Calculated properties

compound; symmetry; system; experimental value; theory; computed band gap [eV]
IrTiGe; P6₃/mmc; -; IrTiGe (Pnma): band gap = 0 eV (a metal, no gap); DFT (LDA); 0.00
Rh₂Cu; P-3m1; -; -; HISS; 0.00
monoclinic hafnium oxide; P2₁/c; -; band gap = 5.7 eV (monoclinic); DFT (LDA); 3.90
Al₄InP₅; R3m; +0.5% biaxial strain in the (0001) plane; -; DFT-PBEsol; 1.05
Hf4CN3; P4/mmm; -; -; DFT (LDA); 0.00
Cu3TaSe4; P-43m; on the lattice of Cu3AsSe4; unstrained Cu3TaSe4 (P-43m): band gap = 2.43 eV (powder, optical absorption); DFT-r2SCAN; 0.49
Ba2WO5; Pnma; -; band gap = 3.9 eV (powder, UV-vis diffuse reflectance); DFT-HSE06; 4.27
CdTi₂; P6₃/mmc; -; -; optB86b-vdW+SOC; 0.00